DFT results

Compound, Symmetry, observed, Method, Volume [Å³ per atom]
Sc4KSbS4, P63/mmc, -, r2SCAN, 21.2
W7Te6S8, P-6, -, HSE06+D3, 20.7
Nb2Ti2C3Cl2, P-3m1, -, vdW-DF3-opt2, 13.4
Au3MnMg2Sb3, I-4m2, -, r2SCAN, 22.4
AuAsI, P-1, -, r2SCAN+rVV10, 30.2
Pb3InCa4, Im-3m, -, r2SCAN, 29.7
Ir2Te5, P1, -, r2SCAN+rVV10, 24.2
TiMgO2F2, Pc, -, r2SCANh, 10.7
Ga4Sc3O10, R-3m, -, r2SCAN, 11.5
Ca7Ge4Cl28, P-1, -, r2SCAN+rVV10, 29.4
Al7Li, Fm-3m, -, r2SCAN, 16.0
Ru3TaB, Pm-3m, -, r2SCAN, 13.2
Hf2YKN4, R-3m, -, r2SCAN, 14.1
wurtzite FeN, -, FeN (F-43m): volume 9.99 Å³/atom (diffraction), PBEsol, 9.2
ScSbO4, P21/c, -, r2SCAN, 11.8
AgBi2InS5, C2/m, -, r2SCAN, 23.8